Simulation summary

MgCN2 (R-3m), uniaxial strain ε = -1.6% along [11-20]
functional: HSE06
calculated min. direct gap: 5.920 eV
E_strain: 1.252 meV/atom
uniaxial stress σ (positive in tension): -2.198 GPa

MgCd2Zn2S5 (Imm2), +1% (001) biaxial strain, out-of-plane dimension fixed
functional: HSE06
calculated min. direct gap: 2.701 eV
E_strain: 1.915 meV/atom
half-trace of the in-plane stress tensor (compression negative): 1.327 GPa

SrY2F8 (C2/m), uniaxial strain ε = -0.5% along [001]
functional: HSE06
calculated min. direct gap: 9.468 eV

SrOF (C2/m), using the CaOF cell parameters
functional: DD-RSH-CAM
calculated min. direct gap: 9.542 eV

KAgO2 (C2/m)
functional: HSE06
calculated min. direct gap: 3.042 eV

Rb2Cs2OBr2 (I4/mmm)
functional: HSE06
calculated min. direct gap: 1.485 eV

WMo2S2Se4 (Cm), uniaxial strain ε = +1.2% along [010]
functional: HISS+SOC
calculated min. direct gap: 1.733 eV

wurtzite AlP (P63mc), +1.6% biaxial strain in the (0001) plane, other dimensions held
functional: r2SCAN50
calculated min. direct gap: 5.302 eV
measured: unstrained AlP (cubic, F-43m): smallest direct gap = 3.6 eV (4.2 K, at Γ point)

K3Ta2AsO9 (P-3m1)
functional: BLYP
calculated min. direct gap: 2.991 eV

Al5AsSb4 (R3m), +3% uniaxial strain along [1-100], other dimensions held
functional: HSE06
calculated min. direct gap: 0.899 eV
E_strain: 8.305 meV/atom
uniaxial stress σ (positive in tension): 3.100 GPa

Li2ScTlS2Se2 (P1), -2.25% strain along the [010] axis, no transverse cell relaxation
functional: v2-sregTM
calculated min. direct gap: 2.139 eV

BeCd2O3 (Imm2), using the BeZn2O3 cell parameters
functional: HSE06
calculated min. direct gap: 2.295 eV

Pb3SnTe4 (C2/m)
functional: r2SCAN
calculated min. direct gap: 0.781 eV

ordered BeS0.5Se0.5 (P-4m2), (100) in-plane biaxial strain of -1%
functional: r2SCAN
calculated min. direct gap: 3.092 eV

Li3LaAs2 (P-3m1)
functional: LDA
calculated min. direct gap: 0.724 eV

SnZn3Se2Te2 (Amm2)
functional: DD-r2SCANH
calculated min. direct gap: 2.090 eV

Cs2NaIrF6 (Fm-3m)
functional: HSE06
calculated min. direct gap: 4.429 eV

CaHfN2 (P4/nmm)
functional: B3PW91
calculated min. direct gap: 3.226 eV

ordered GaSb0.2As0.8 (I-4m2)
functional: GW (G₀W₀@r2SCAN)
calculated min. direct gap: 1.181 eV

ZnPb4S2Te3 (R3m)
functional: HSE12
calculated min. direct gap: 1.466 eV

Sc2O2S (P63/mmc)
functional: WC
calculated min. direct gap: 2.650 eV

ordered CdS0.5Te0.5 (Pmn21), under 1.5 GPa pressure
functional: HSE06
calculated min. direct gap: 1.289 eV

Li2NaInCl6 (R3), (10-10) in-plane biaxial strain of -2.4%
functional: HSE06
calculated min. direct gap: 5.151 eV
E_strain: 3.728 meV/atom
half-trace of the in-plane stress tensor (compression negative): -1.139 GPa

GaIn4P2As3 (I-4m2)
functional: B3LYP
calculated min. direct gap: 0.638 eV

MgZn3S2Te2 (Pm)
functional: optB88-vdW
calculated min. direct gap: 0.634 eV

TaMnCoAl (F-43m), under 3 GPa pressure
functional: evGW0@r2SCAN
calculated min. direct gap: 0.394 eV

Ag2ZnGeSe4 (I-42m)
functional: HSE06
calculated min. direct gap: 0.821 eV

GaAlBP3 (P3m1), (0001) in-plane biaxial strain of +0.75%
functional: LDA
calculated min. direct gap: 1.039 eV

CsBiF4 (P4/mmm)
functional: LDA
calculated min. direct gap: 4.388 eV

MgZn2S3 (P3m1), under 0.5 GPa pressure
functional: mBJ
calculated min. direct gap: 3.927 eV

BN (F-43m), +3.6% strain along the [001] axis, no transverse cell relaxation
functional: GLLB-SC
calculated min. direct gap: 11.01 eV
measured: BN (hexagonal layered, P63/mmc): smallest direct gap = 6.36 eV (film, 300 K, photocurrent excitation spectroscopy)

Zr2Pt2SnSi (R3m)
functional: HSEsol
calculated min. direct gap: 1.832 eV